DFT results

Q: What does r2SCAN+U give for Ni₃ZrO₅ (nickel zirconium oxide) (P3, trigonal)?
A: The V/N is 10.5 Å^3/atom.

Q: What does r2SCAN+rVV10 give for Ge2TeS6 (Cmmm)?
A: The V/N is 25.2 Å^3/atom.

Q: What does r2SCAN+U give for La₄Cu₃MoO₁₂ (lanthanum copper molybdenum oxide) (P2₁/m, monoclinic) (remark: the magnetic order is undecided)?
A: The largest atom-resolved magnetic moment is 0.62 Bohr magnetons, the magnetisation μ0M is 0.00 T and the energy gain of the FM state over the most stable alternative spin configuration is -42 meV per magnetic atom.

Task: estimate the r2SCAN result for MgBeH₄ (magnesium beryllium hydride) (Pnma, orthorhombic).
Answer: magnetic moment 0.00 μB/atom

Task: estimate the r2SCAN result for SrAgAuGe (strontium silver gold germanide) (Amm2, orthorhombic).
Answer: magnetic moment 0.00 μB/atom

Task: estimate the r2SCAN+rVV10 result for Li2BeF4 (Pnma).
Answer: G 37 GPa and Young's modulus 92 GPa

Task: estimate the r2SCAN+U result for HgSc₈Cr₈F₄₈ (mercury scandium chromium fluoride) (F-43m, cubic) (remark: the magnetic order is undecided).
Answer: largest atom-resolved magnetic moment 2.40 Bohr magnetons, magnetisation μ0M 0.00 T and energy gain of the FM state over the most stable alternative spin configuration -1 meV per magnetic atom

Task: estimate the spin-polarised G₀W₀@HSE06 (with r2SCAN+U's spin-orbit coupling added) result for In₃MoO₆ (indium molybdenum oxide) (R3, rhombohedral) (start: HSE06).
Answer: HSE06+G0W0 band gap with spin-orbit coupling 1.60 eV, conduction band edge spin splitting (HSE06+G0W0 with SOC) 0.00 eV and HSE06+G0W0+SOC energy of the lowest empty d level relative to the conduction band minimum 2.41 eV

Q: What does r2SCAN give for KSrGeNbO₆ (P6₃/mmc, hexagonal)?
A: The G is 98 GPa and the Young's modulus is 248 GPa.

Q: What does r2SCAN give for SbO2 (P-6m2)?
A: The calculated minimum direct energy gap is 2.09 eV.
When SbO2 (Pna21) is measured, the band gap is 3.26 eV (powder, UV-vis absorption at room temperature).

Task: estimate the r2SCAN result for Ca₂Pd₂O₅ (calcium palladium oxide) (P4₂/m, tetragonal).
Answer: crystal density 5.32 g/cc, energy above the lowest-energy combination of other phases 143 meV per atom, E_coh 4.63 eV/atom and D(EF) 0.27 per eV per atom

Q: What does r2SCAN give for LaRhAl4Si2 (I4mm)?
A: The formation energy is -0.58 eV/atom.

Task: estimate the r2SCAN+rVV10 result for Ni₂SbP (Pbcm, orthorhombic).
Answer: formation energy -0.32 eV/atom

Q: What does r2SCAN+rVV10 give for SrCrSb (strontium chromium antimonide) (P4/nmm, tetragonal)?
A: The magnetic moment is 0.00 μB/atom.

Task: estimate the r2SCAN result for the Mn-Au compound Mn₂Au (I4/mmm, tetragonal).
Answer: V/N 15.6 Å^3/atom
As measured, Mn2Au (I4/mmm) has a volume of 15.76 Å³/atom (diffraction).

Task: estimate the r2SCAN+DMFT at 600 K with a fixed double counting result for LaFeSi₂ (lanthanum iron silicide) (Cmcm, orthorhombic) (double counting: fixed, bands: r2scan, kelvin: 600).
Answer: smaller of the magnetic-ion shares of the valence and conduction band edge states in DMFT, taken as 0 when no gap exists or a wide band sets it 0.00 %

Task: estimate the r2SCANh result for PbTa₄O₁₁ (lead tantalum oxide) (R32, rhombohedral).
Answer: V/N 12.9 Å^3/atom
In the lab, PbTa4O11 (R3) shows a volume of 12.94 Å³/atom (diffraction).

Q: What does r2SCAN give for Rh2VIn (Fm-3m)?
A: The magnetic moment is 0.00 μB/atom.

Q: What does r2SCAN give for Ca₂CoO₄ (calcium cobalt oxide) (Fddd, orthorhombic)?
A: The G is 35 GPa and the Young's modulus is 95 GPa.

Task: estimate the r2SCAN result for ZnHfO₃ (zinc hafnium oxide) (Pc, monoclinic).
Answer: formation energy -2.86 eV/atom

Q: What does r2SCAN give for Ba₂CaRuSb₃ (barium calcium ruthenium antimonide) (P1, triclinic)?
A: The formation energy is -0.95 eV/atom.

Task: estimate the r2SCAN result for the Nb-Fe-Zn compound Nb₃Fe₈Zn (R3m, rhombohedral).
Answer: V/N 13.4 Å^3/atom

Task: estimate the r2SCAN result for Ba₅CuC₂O₂ (Cmcm, orthorhombic) (remark: the magnetic order is undecided).
Answer: magnetic moment 0.10 μB/atom

Q: What does r2SCAN give for Mo₃BN₅ (P1, triclinic)?
A: The formation energy is -0.68 eV/atom.